Computed values

## Ba2GaTaO6 in Fm-3m
evGW@r²SCAN results
calculated VBM–CBM gap: 6.3 eV

## S2 Te1 Zn3 in I4̄m2, no. 119, (001) in-plane biaxial strain of +2.4%
hybrid DFT (HSE06) results
calculated VBM–CBM gap: 2.2 eV

## Ge2 Nb2 Y1 in I4/mmm, no. 139
WC results
calculated VBM–CBM gap: 0.0 eV

## Al3 Pd1 Sr1 in I4mm, no. 107, under +2.25% shear between [001] and [110]
HISS results
calculated VBM–CBM gap: 0.0 eV

## carbon dioxide in C222₁, no. 20
hybrid DFT (HSE06) results
calculated VBM–CBM gap: 9.2 eV

## F6 Pd1 Tl2 in Fm3̄m, no. 225, -1.5% uniaxial deformation along [110]
DFT (PBEsol) results
calculated VBM–CBM gap: 1.6 eV

## In1 Lu3 S1 in Pm3̄m, no. 221
WC results
calculated VBM–CBM gap: 0.0 eV

## wurtzite BP in P63mc, -2.4% uniaxial strain along [0001]
DFT-LDA results
calculated VBM–CBM gap: 0.9 eV
measured: unstrained BP (F-43m): band gap = 2.1 eV